Computed values

Task: estimate the PBEsol result for LaAgIn3 (I4mm, tetragonal).
Answer: calculated bandgap 0.00 eV

In the lab, ScCuO2 (R-3m) shows an optical gap of 3.88 eV (3-layer polytype, powder, UV-vis absorption spectra).
Q: What does HSE06 give for delafossite ScCuO2 (R-3m, rhombohedral)?
A: The calculated bandgap is 3.78 eV.

Task: estimate the r2SCAN result for CuAgCdSiSe2Te2 (P1, triclinic).
Answer: calculated bandgap 0.66 eV

Q: What does PBEsol give for YCu3Al2 (P6/mmm, hexagonal)?
A: The calculated bandgap is 0.00 eV.

Experimentally, Bi2S3 (Pnma) has a band gap of 1.33 eV.
Task: estimate the optB86b-vdW result for bismuth sulfide (C2/m, monoclinic).
Answer: calculated bandgap 0.60 eV

Q: What does mBJ give for AlB2PAs2 (Imm2, orthorhombic) (+1.2% [010] uniaxial strain)?
A: The calculated bandgap is 1.46 eV.

Q: What does evGW0@r2SCAN give for Sc2InAl2GaN6 (Pm, monoclinic)?
A: The calculated bandgap is 3.17 eV.

Task: estimate the rSCAN result for Ge3SeTe2 (Immm, orthorhombic).
Answer: calculated bandgap 0.17 eV

Task: estimate the HISS result for PbZn2SeTe2 (Cm, monoclinic) (lattice parameters set to PbCd2SeTe2 values).
Answer: calculated bandgap 1.91 eV

Q: What does r2SCAN+rVV10+SOC give for pyrochlore lutetium titanate?
A: The calculated bandgap is 3.03 eV.

Task: estimate the mBJ result for SrIn2SnO6 (R3, rhombohedral).
Answer: calculated bandgap 3.45 eV

Task: estimate the HSE06 result for ZnAlSbSe (R3m, rhombohedral).
Answer: calculated bandgap 0.97 eV

Experimentally, unstrained HfO2 (monoclinic, P21/c) has a band gap of 6.0 eV (approximate).
Q: What does PBE0 give for monoclinic hafnium oxide (uniaxial ε_[100] = -3.6%, ε_⊥ = 0)?
A: The calculated bandgap is 6.44 eV.

Task: estimate the r2SCAN result for NaAg3HfS4 (P-43m).
Answer: calculated bandgap 1.73 eV

Task: estimate the AM05 result for MnCu5 (Cmmm, orthorhombic).
Answer: calculated bandgap 0.00 eV

Q: What does PBEsol give for BaZn3Al4 (P4/mmm, tetragonal) (lattice parameters set to CaZn3Al4 values)?
A: The calculated bandgap is 0.00 eV.

Q: What does PBEsol+D3(BJ) give for ordered KNa0.5Li0.5ZnO2 (Cm, monoclinic)?
A: The calculated bandgap is 1.67 eV.

Q: What does PBEsol give for Sn2Pb3Se2Te3 (R3m, rhombohedral) (uniaxial ε_[1-100] = -2.4%, ε_⊥ = 0)?
A: The calculated bandgap is 0.00 eV.

Q: What does r2SCAN give for Ga3PAsSb (C2221, orthorhombic)?
A: The calculated bandgap is 0.99 eV.

Task: estimate the optB88-vdW result for CdBi3N (Pm-3m, cubic).
Answer: calculated bandgap 0.00 eV

Q: What does PBEsol give for V5Au (Cmmm)?
A: The calculated bandgap is 0.00 eV.

In experiments on unstrained SrNbNO2 (alloy, I4/mcm), the band gap is 1.9 eV (optical absorption edge).
Task: estimate the DD-r2SCANH result for SrNbNO2 (P4mm, tetragonal) (lattice parameters set to BaNbNO2 values).
Answer: calculated bandgap 3.26 eV

Q: What does DD-r2SCANH+SOC give for RbLiGeF6 (P312, trigonal)?
A: The calculated bandgap is 13.18 eV.

As measured, NaYS2 (R-3m) has a band gap of 4.01 eV (doped, band edge in photoluminescence excitation).
Q: What does WC give for sodium yttrium sulfide (R3m, rhombohedral)?
A: The calculated bandgap is 2.16 eV.

Q: What does HSEsol+SOC give for ordered Ba0.4Sr0.4Ca0.2O (Cm, monoclinic)?
A: The calculated bandgap is 3.66 eV.

Task: estimate the HISS result for Ni3AuSn2 (P-3m1, trigonal).
Answer: calculated bandgap 0.00 eV

Q: What does r2SCAN give for SrHfN2 (R-3m) (on the lattice of CaHfN2) (remark: doubtful: two programs disagree under PBEsol)?
A: The calculated bandgap is 0.55 eV.

Q: What does HSE06 give for HfCuGa5 (P4/mmm, tetragonal)?
A: The calculated bandgap is 0.00 eV.

Task: estimate the PBEsol0 result for BeCdSeTe (Pmm2, orthorhombic) (+1% [001] uniaxial strain).
Answer: calculated bandgap 2.37 eV

Q: What does HLE17 give for KIrTe2 (P-3m1, trigonal)?
A: The calculated bandgap is 1.13 eV.

Q: What does HSE06 give for WV2Si6 (C222, orthorhombic)?
A: The calculated bandgap is 0.00 eV.

Q: What does LDA (VWN) give for AgGa2Ge5 (Fmmm, orthorhombic)?
A: The calculated bandgap is 0.00 eV.